Q: What does the learned potential PET-OMATPES, at its own relaxed structure and not DFT's give for NiTi₂N₃ (P3̄m1)?
A: The equilibrium volume predicted by a machine-learned interatomic potential is 9.37 Å^3/atom, the MLIP formation energy (MLIP-relaxed structures) is -1.191 eV/atom and the energy relative to competing phases from a machine-learning potential at its own optimized geometries is 94 meV per atom.

Task: estimate the the learned potential PET-OMATPES, at its own relaxed structure and not DFT's result for CoSbS (Pnma).
Answer: equilibrium volume predicted by a machine-learned interatomic potential 19.44 Å^3/atom, MLIP formation energy (MLIP-relaxed structures) -0.184 eV/atom and energy relative to competing phases from a machine-learning potential at its own optimized geometries 200 meV per atom
In the lab, CoSbS (Pmn21) shows a volume of 17.15 Å³/atom (diffraction).

Q: What does the learned potential PET-MAD, at its own relaxed structure and not DFT's give for Na₃CuBe₂As₃ (P6̄2m)?
A: The equilibrium volume predicted by a machine-learned interatomic potential is 19.34 Å^3/atom, the MLIP formation energy (MLIP-relaxed structures) is -0.418 eV/atom and the energy relative to competing phases from a machine-learning potential at its own optimized geometries is 60 meV per atom.

Task: estimate the the learned potential PET-OMATPES, at its own relaxed structure and not DFT's result for Co₃BO₅ (P2₁/m).
Answer: equilibrium volume predicted by a machine-learned interatomic potential 9.25 Å^3/atom, MLIP formation energy (MLIP-relaxed structures) -1.538 eV/atom and energy relative to competing phases from a machine-learning potential at its own optimized geometries 95 meV per atom
When Co3BO5 (Pbam) is measured, the volume is 9.47 Å³/atom (diffraction).

Q: What does the learned potential PET-MAD, at its own relaxed structure and not DFT's give for SrLa₂O₄ (Pbam)?
A: The equilibrium volume predicted by a machine-learned interatomic potential is 16.93 Å^3/atom, the MLIP formation energy (MLIP-relaxed structures) is -3.439 eV/atom and the energy relative to competing phases from a machine-learning potential at its own optimized geometries is 52 meV per atom.

Q: What does the learned potential PET-OMATPES, at its own relaxed structure and not DFT's give for NiMn₂VO₆ (P1)?
A: The equilibrium volume predicted by a machine-learned interatomic potential is 9.92 Å^3/atom, the MLIP formation energy (MLIP-relaxed structures) is -2.042 eV/atom and the energy relative to competing phases from a machine-learning potential at its own optimized geometries is 33 meV per atom.

Q: What does the learned potential PET-OMATPES, at its own relaxed structure and not DFT's give for BaMnRuO₆ (Imma)?
A: The equilibrium volume predicted by a machine-learned interatomic potential is 13.19 Å^3/atom, the MLIP formation energy (MLIP-relaxed structures) is -1.800 eV/atom and the energy relative to competing phases from a machine-learning potential at its own optimized geometries is 79 meV per atom.

Task: estimate the the learned potential PET-MAD, at its own relaxed structure and not DFT's result for CaZrSe₃ (Pnma).
Answer: equilibrium volume predicted by a machine-learned interatomic potential 24.91 Å^3/atom, MLIP formation energy (MLIP-relaxed structures) -1.809 eV/atom and energy relative to competing phases from a machine-learning potential at its own optimized geometries 67 meV per atom